Computed values

cubic GeTe (Fm-3m, #225) by GW (G0W0 from PBE) → theoretical minimum direct energy gap 0.452 eV
Lu2Si2O7 (C2/m, #12) by PBE0@PBE → theoretical minimum direct energy gap 7.420 eV; vs experiment: optical gap 7.15 eV (10 K, exciton peak in synchrotron VUV luminescence excitation)
cubic perovskite BaSnO3 by PBE0@PBE → theoretical minimum direct energy gap 3.118 eV; vs experiment: smallest direct gap 3.57 eV (cubic perovskite, single crystal, 300 K, STEM-EELS)
HfTi3O8 (Immm, #71), ε_biax = +2.25% in the (001) plane, all other strains zero by HSE06 hybrid DFT → theoretical minimum direct energy gap 3.588 eV
zinc-blende GaN (F-43m, #216), ε_[001] = +1.6%, uniaxial by DFT (PBEsol) → theoretical minimum direct energy gap 1.434 eV; vs experiment: unstrained GaN (cubic, F-43m): band gap 3.3 eV
Si-I by PW91 → theoretical minimum direct energy gap 2.578 eV; vs experiment: smallest direct gap 3.37 eV (0 K, at Gamma point)
Ge2PBr, sheet, +2% biaxial strain in its plane by DFT (PBEsol) → theoretical minimum direct energy gap 1.110 eV
SnGe6Si3 (Cm) by r²SCAN+rVV10 → theoretical minimum direct energy gap 0.703 eV
CdZn2O3 (P6_3mc, #186), lattice parameters set to MgZn2O3 values by DFT (PBEsol) → theoretical minimum direct energy gap 0.160 eV
Ge4SSe3 (Pm, #6) by rVV10 → theoretical minimum direct energy gap 1.076 eV
BiPF10 (P-1, #2), +1% biaxial strain parallel to (010) by HSE06@PBE → theoretical minimum direct energy gap 3.926 eV
orthorhombic MgGeN2 by DFT-LDA → theoretical minimum direct energy gap 2.970 eV; vs experiment: MgGeN2 (Pna21): band gap 4.28 eV (film, optical transmittance)
TiO2 (P3_121, #152), ε_[11-20] = +0.5%, uniaxial by PBE0 → theoretical minimum direct energy gap 5.923 eV; vs experiment: unstrained TiO2 (anatase, I41/amd): smallest direct gap 3.5 eV
LaZnNO (P4/nmm) by GW (G0W0 from PBEsol) → theoretical minimum direct energy gap 2.305 eV
In2Ga2AlAs5 (Cm), +1.5% uniaxial strain along [001] by HSE06@PBE → theoretical minimum direct energy gap 0.808 eV
Sc3Y2N5 (I4/mmm, #139) by PBEsol0 (remark: doubtful: the step to a band edge, which was taken from another method's bands, may not hold here) → theoretical minimum direct energy gap 1.692 eV
Y2O3 (Pbcn) by WC → theoretical minimum direct energy gap 4.261 eV; vs experiment: Y2O3 (bixbyite, Ia-3): band gap 5.5 eV
Rb2SnI6 (Fm-3m) by PBE+D3(BJ) (remark: doubtful: the gap is so narrow that the bands may be crossed or inverted) → theoretical minimum direct energy gap 0.139 eV
Sr2TlAsI2 (P-6m2) by PW91 → theoretical minimum direct energy gap 0.619 eV
W3MoS4Se4 (Cm, #8), +0.8% biaxial strain parallel to (100) by GFN1-xTB (tight binding) → theoretical minimum direct energy gap 1.555 eV
Mg2TeSe (P-6m2) by revTPSS → theoretical minimum direct energy gap 1.581 eV
Al6MoO12 (R-3, #148), +3.38% shear deformation between [11-20] and [1-100] by HSE06 hybrid DFT → theoretical minimum direct energy gap 3.719 eV
Sc4AlN5 (Immm, #71), +3% biaxial strain parallel to (001) by HSE03 → theoretical minimum direct energy gap 1.727 eV
Cs2CdZnO3 (Pc, #7), +3% biaxial strain parallel to (100) by HSE06@PBE → theoretical minimum direct energy gap 2.376 eV
BaPbTi2O6 (P4/mmm, #123) by DFT-LDA → theoretical minimum direct energy gap 1.893 eV
body-centered tetragonal C by r2SCAN meta-GGA → theoretical minimum direct energy gap 4.956 eV; vs experiment: C (Fd-3m): smallest direct gap 7.3 eV (ultraviolet reflectance with Kramers-Kronig analysis)
Na2PtO2 (Immm, #71), ε_biax = +2.4% in the (001) plane, all other strains zero by HSE06@PBE → theoretical minimum direct energy gap 3.327 eV
Ge2BiInS5 (P3m1, #156) by HSE06@PBE → theoretical minimum direct energy gap 1.150 eV
Ca3SiSe (P3m1, #156) by HSE06+D3(BJ)-ATM → theoretical minimum direct energy gap 1.458 eV
Sb2SeTe2, sheet, +1.5% biaxial strain in its plane by HSE06 hybrid DFT → theoretical minimum direct energy gap 1.132 eV
SiO2 (C222_1, #20), +1% biaxial strain parallel to (001) by DFT (PBEsol) → theoretical minimum direct energy gap 5.716 eV; vs experiment: unstrained SiO2 (P42/mnm): optical gap 8.75 eV (single crystal, 290 K, optical absorption threshold)
Sn5S2SeTe2 (I4mm, #107) by DFT (PBEsol) → theoretical minimum direct energy gap 0.313 eV